{"formula": "AuZn₅", "sg": "#65", "xc": "AM05", "average volume per atom [Å^3/atom]": 14.4}
{"formula": "CaCd₂P₂", "sg": "#164", "case": "+1% biaxial strain in the (0001) plane", "experiment": "unstrained CaCd2P2 (P-3m1): volume = 22.28 Å³/atom (diffraction)", "xc": "DFT-LDA", "average volume per atom [Å^3/atom]": 21.2}
{"formula": "Ru₆PtNi₂", "sg": "#164", "case": "at 6 GPa", "xc": "r²SCAN+SOC", "average volume per atom [Å^3/atom]": 13.0}
{"formula": "Ni2Co5Cu", "sg": "Cmmm", "xc": "DFT (PBEsol)", "average volume per atom [Å^3/atom]": 10.5}
{"formula": "InTe₂", "sg": "#164", "xc": "MACE-MPA-0 (machine-learned potential)", "average volume per atom [Å^3/atom]": 30.8}
{"formula": "fcc argon", "sg": "#225", "xc": "r²SCAN+D3(BJ)", "average volume per atom [Å^3/atom]": 37.1}
{"formula": "Nb5Sb", "sg": "Cmmm", "xc": "BEEF-vdW", "average volume per atom [Å^3/atom]": 18.6}
{"formula": "URuGa5", "sg": "P4/mmm", "xc": "MACE-MPA-0 (machine-learned potential)", "average volume per atom [Å^3/atom]": 18.5}
{"formula": "C40 TiSi2", "sg": "P6222", "case": "-2% biaxial strain in the (10-10) plane", "experiment": "unstrained TiSi2 (Fddd): volume = 14.14 Å³/atom (diffraction)", "xc": "HISS", "average volume per atom [Å^3/atom]": 13.2}
{"formula": "FeCoPd₆", "sg": "#123", "xc": "EAM (force field)", "average volume per atom [Å^3/atom]": 14.0}
{"formula": "CO₂ (carbon dioxide)", "sg": "#167", "case": "at 4 GPa", "experiment": "CO2 (Pa-3) at ambient pressure: volume = 14.82 Å³/atom (150 K, diffraction)", "xc": "r²SCAN+D3(BJ)", "average volume per atom [Å^3/atom]": 11.3}
{"formula": "UB2C", "sg": "Pmma", "xc": "DFT (PBEsol)", "average volume per atom [Å^3/atom]": 10.5}
{"formula": "ThCuPO", "sg": "#129", "case": "+2% biaxial strain in the (110) plane", "xc": "r2SCAN meta-GGA", "average volume per atom [Å^3/atom]": 16.1}
{"formula": "GdSc₂ZnN", "sg": "#123", "xc": "TM", "average volume per atom [Å^3/atom]": 18.5}
{"formula": "Pb₂BiInS₅", "sg": "#36", "xc": "r2SCAN meta-GGA", "average volume per atom [Å^3/atom]": 25.4}
{"formula": "NbWPtCu", "sg": "#25", "case": "at 4 GPa", "xc": "r²SCAN+D3(BJ)-ATM", "average volume per atom [Å^3/atom]": 14.7}
{"formula": "GeTeF₆", "sg": "#148", "case": "at 15 GPa", "xc": "DFT-LDA", "average volume per atom [Å^3/atom]": 11.8}
{"formula": "C6H4S4", "sg": "P21/c", "case": "at 4.5 GPa", "experiment": "C6H4S4 (P21/c) at ambient pressure: volume = 13.96 Å³/atom (150 K, diffraction)", "xc": "r²SCAN+D3(BJ)-ATM", "average volume per atom [Å^3/atom]": 11.3}
{"formula": "C₉H₈ClNO₃", "sg": "#2", "case": "at 1.5 GPa", "experiment": "C9H8ClNO3 (P-1) at ambient pressure: volume = 10.76 Å³/atom (120 K, diffraction)", "xc": "PET-MAD-S 1.6+D3(BJ) (machine-learned potential)", "average volume per atom [Å^3/atom]": 9.5}
{"formula": "BaYNaSe₃", "sg": "#63", "xc": "DFT (PBEsol)", "average volume per atom [Å^3/atom]": 27.2}
{"formula": "Re₇Fe", "sg": "#225", "xc": "DFT (PBEsol)", "average volume per atom [Å^3/atom]": 14.1}
{"formula": "ScMnGe", "sg": "#62", "xc": "HISS", "remark": "not the ground state", "average volume per atom [Å^3/atom]": 18.3}
{"formula": "Ga₄Al₃N₃As₄", "sg": "#44", "case": "+1% biaxial strain in the (010) plane", "xc": "r2SCAN meta-GGA", "average volume per atom [Å^3/atom]": 17.2}
{"formula": "ScNaS2O8", "sg": "C2/m", "xc": "DFT (PBEsol)", "average volume per atom [Å^3/atom]": 13.3}